Computed values

Q: What does HSE06 with spin–orbit coupling give for BiAl2Se4 (space group P4/nnc)?
A: The S (undoped, 900 K) is 60 μV/K.

Task: estimate the r2SCAN meta-GGA result for the V-Co-Rh-Cu compound VCoRhCu (space group F-43m).
Answer: T<sub>CW</sub> -47 K

Q: What does r2SCAN meta-GGA give for CaMn<sub>2</sub>AsN (space group Cmcm)?
A: The Néel point is 661 K and the slowest magnon speed is 32 km/s.

Experiment gives FeSi (P213) a band gap of 0.06 eV (electrical transport).
Task: estimate the HSE06 hybrid DFT result for ε-FeSi (space group P213).
Answer: computed band gap 0.00 eV

Q: What does HSE06 with spin–orbit coupling give for electrons in BaAl2Ti2O8 (space group P-3) (remark: The electrons are so heavy that they may hop rather than move in bands, which the calculation assumes)?
A: The Seebeck coefficient at 900 K and a carrier concentration of 1e+18 cm⁻³ is -876 μV/K, the Seebeck coefficient at 900 K and a carrier concentration of 1e+19 cm⁻³ is -678 μV/K, the Seebeck coefficient at 900 K and a carrier concentration of 1e+20 cm⁻³ is -479 μV/K and the Seebeck coefficient at 900 K and a carrier concentration of 1e+21 cm⁻³ is -280 μV/K.

Q: What does r2SCAN meta-GGA give for the Ir-Zn compound Ir<sub>2</sub>Zn<sub>3</sub> (space group C2/m)?
A: The principal component of the electric field gradient at the iridium site is -11.5 ×10²¹ V/m², the asymmetry parameter of the electric field gradient at Ir is 0.57, the magnitude of e²qQ/h at the Ir site is 226 MHz and the highest Ir NQR frequency is 119 MHz.

Q: What does r2SCAN meta-GGA give for a film of TiCo<sub>2</sub> on 4H-SiC (000-1)?
A: The γ<sub>int</sub> is 1.27 J/m2.

Task: estimate the r²SCAN with HSE06 band edges result for zinc substituting for magnesium in tetragonal MgF<sub>2</sub> (in the growth that favours it most).
Answer: formation energy at the VBM for charge state 0 0.02 eV